Simulation summary

AgGeS$_2$ [No. 31] was studied in r2SCAN, where its ħω_p (intraband, unscreened) equals 3.31 eV, its minimum principal-axis bare plasma energy ħω_p,min equals 0.39 eV, its energy of the lowest-lying plasmon equals 17.19 eV, its absorptance averaged over the solar spectrum in the opaque limit equals 65 %, its luminous transmittance T$_{lum}$ for a 10 nm thin film equals 70 % and its width of the photon-energy range with hyperbolic dispersion equals 0.69 eV.
Cs$_2$AgAmBr$_6$ [No. 225] was studied in r2SCAN+rVV10 shifted to the HSE06 gap, where its static refractive index n(0) equals 1.88, its high-frequency dielectric constant ε$_∞$ equals 3.54, its index of refraction n for 589 nm light equals 2.15, its photon energy at which the direct absorption coefficient reaches 1 μm⁻¹ equals 2.12 eV, its calculated absorption onset relative to the band gap equals 0.14 eV and its photon energy at which the direct absorption coefficient reaches 10 μm⁻¹ equals 3.02 eV.
Within r2SCAN, monoclinic praseodymium aluminum borate is found to have an elastic constant C$_{46}$ of 11.4 GPa.
Within r2SCAN, TiWMn$_2$ [No. 123] is found to have a d$_{NN}$(Ti–Mn) of 2.57 Å and a d$_{NN}$(W–Mn) of 2.57 Å.
Within r2SCAN, Nb$_4$InB$_2$As [No. 187] is found to have an elastic constant C$_{11}$ of 280 GPa, an elastic constant C$_{12}$ of 103 GPa, an elastic constant C$_{13}$ of 112 GPa, an elastic constant C$_{33}$ of 293 GPa and an elastic constant C$_{44}$ of 135 GPa.
Within r2SCAN+rVV10, Ni(BrO$_4$)$_2$·6H$_2$O [No. 147] is found to have a V/N of 9 Å³ per atom. As measured, it has a volume of 9.55 Å³/atom (diffraction).
Na$_6$CoS$_4$ [No. 186] was studied in r2SCAN, where its hole mass parallel to the c-axis equals 4.1 mₑ.
Within r2SCAN, Mg$_8$Rh$_4$B [No. 227] is found to have an imaginary part of the dielectric constant due to interband transitions at 3 eV of 8.7 and an imaginary part of the dielectric constant due to interband transitions at 5 eV of 4.1.
Within r2SCAN+U, Mn2HfWO8 [Cmmm] is found to have a rigidity modulus of 81.0 GPa, an elastic modulus of 208 GPa, a Poisson ratio of 0.28, a calculated density of 7.23 g/cm3, a B of 140 GPa and a universal anisotropy index A^U of 3.2.
Ti$_5$Pd$_4$In [No. 47] was studied in r2SCAN, where its bulk modulus equals 146 GPa.
Within r2SCAN+rVV10 shifted to the HSE06 gap, C$_{12}$H$_{13}$NO$_4$ [No. 2] is found to have a photon energy at which the direct absorption coefficient reaches 1 μm⁻¹ of 3.47 eV, a calculated absorption onset relative to the band gap of 0.36 eV, a photon energy at which the direct absorption coefficient reaches 10 μm⁻¹ of 3.49 eV, a coefficient of direct absorption for 589 nm light of 0.00 per μm and a photovoltaic efficiency limit of a 0.5 μm film from direct optical transitions of 1.2 %.
Within r2SCAN, NiPd$_{12}$Cu$_6$ [No. 148] is found to have a total magnetic moment per atom of 0.2 μ_B/atom.